Computed values

HSE12+SOC predicts that MoIr5 [C2/m] has a theoretical E_gap of 0.00 eV.
In the lab, Na4MgGe2Se6 (C2) shows a band gap of 2.53 eV (UV-vis-NIR diffuse reflectance). DFT-HSE06 predicts that Na4MgGe2Se6 [C2] has a theoretical E_gap of 2.91 eV.
r2SCAN+D3(BJ)-ATM gives Ga4NAs2Sb [I-42m] a theoretical E_gap of 0.67 eV.
EV93 gives a thin film exposing the (101) face of BaCaAsF (slab thickness of about 8 Å, indexed in the ordered cell, Ca atoms nearest the surface replaced with Cd) a theoretical E_gap of 1.41 eV.
HSE12 predicts that a (110) film of Cs2In2As2S (about 12 Å thick (on the ordered crystal's own axes), with K for the outermost Cs) has a theoretical E_gap of 1.90 eV.
DFT-r2SCAN predicts that the (100) HfTiS4 surface [P21] (5.8 Å thin film) has a theoretical E_gap of 0.29 eV.
DFT-HSE06 predicts that the (11-20) KBiSSe surface [R3m] (10.4 Å thin film) has a theoretical E_gap of 2.01 eV.
DFT-r2SCAN gives the (110) Sr2MgBi2 surface [Cmc21] (14.1 Å thin film) a theoretical E_gap of 0.75 eV.
HSE12s predicts that the (11-20) Cr3N surface [P6322] (4.6 Å thin film) has a theoretical E_gap of 0.00 eV.
HISS predicts that the (100) surface of MoNi8 [I4/mmm] (14.9 Å film) has a theoretical E_gap of 0.00 eV.
DFT-HSE06 predicts that the (11-20) Ti2SnO6 surface [P-31m] (10.0 Å thin film) has a theoretical E_gap of 3.90 eV.
DFT-HSE06 gives Mn2Rh3Sb [P-3m1] a theoretical E_gap of 0.00 eV.
MVS gives the (110) Zr4CN3 surface [P4/mmm] (6.9 Å thin film) a theoretical E_gap of 0.00 eV.
rev-vdW-DF2 gives an isolated sheet of HfSe5 [Cmcm] (1 ML) a theoretical E_gap of 0.00 eV.
DFT-HSE06 gives the (100) BiAlO3 surface [Pnma] (5.4 Å thin film) a theoretical E_gap of 4.31 eV.
r2SCAN+rVV10 gives the (110) FeRhPdZn surface [F-43m] (8.4 Å thin film) a theoretical E_gap of 0.00 eV.